{"formula": "Cr2Pd8Si", "sg": "Immm, orthorhombic", "xc": "DFT (r2SCAN)", "V/N [Å³ per atom]": 15.0}
{"formula": "HfRh", "sg": "Pnma, orthorhombic", "xc": "DFT (r2SCAN)", "V/N [Å³ per atom]": 17.6, "observed": "HfRh (Pm-3m): volume = 16.80 Å³/atom (diffraction)"}
{"formula": "Pd5Pb3", "sg": "C2/c, monoclinic", "xc": "DFT (r2SCAN)", "V/N [Å³ per atom]": 19.0}
{"formula": "AuRhF6", "sg": "R-3, rhombohedral", "xc": "DFT (r2SCAN)", "V/N [Å³ per atom]": 13.0}
{"formula": "La2Ag5Zn5", "sg": "Pmmm", "xc": "DFT (r2SCAN)", "V/N [Å³ per atom]": 19.6}
{"formula": "MoCuAl2", "sg": "P4/mmm", "xc": "DFT (r2SCAN)", "V/N [Å³ per atom]": 14.0}
{"formula": "C6H10HgO2", "sg": "P21/c, monoclinic", "xc": "r2SCAN+rVV10", "V/N [Å³ per atom]": 9.4, "observed": "volume = 10.07 Å³/atom (173 K, diffraction)"}
{"formula": "Hf3Si", "sg": "I4/mmm, tetragonal", "xc": "DFT (r2SCAN)", "V/N [Å³ per atom]": 19.6}
{"formula": "Y2MgFeC", "sg": "P4/mmm, tetragonal", "xc": "DFT (r2SCAN)", "V/N [Å³ per atom]": 19.5}
{"formula": "Rb3Tl3ZnCl8", "sg": "R-3m, rhombohedral", "xc": "r2SCAN+rVV10", "V/N [Å³ per atom]": 33.8}
{"formula": "Ho2HfS5", "sg": "Pnma, orthorhombic", "xc": "DFT (r2SCAN)", "V/N [Å³ per atom]": 20.0}
{"formula": "MoTe3", "sg": "P21/c, monoclinic", "xc": "r2SCAN+rVV10", "V/N [Å³ per atom]": 27.8}
{"formula": "ScCoSi3", "sg": "I4mm, tetragonal", "xc": "DFT (r2SCAN)", "V/N [Å³ per atom]": 14.5}
{"formula": "La2CoGe2", "sg": "C2/m", "xc": "DFT (r2SCAN)", "V/N [Å³ per atom]": 23.4}
{"formula": "La2PtAl6Si4", "sg": "R-3m, rhombohedral", "xc": "DFT (r2SCAN)", "V/N [Å³ per atom]": 20.7}
{"formula": "LaPtIn2", "sg": "Cmcm, orthorhombic", "xc": "DFT (r2SCAN)", "V/N [Å³ per atom]": 23.8}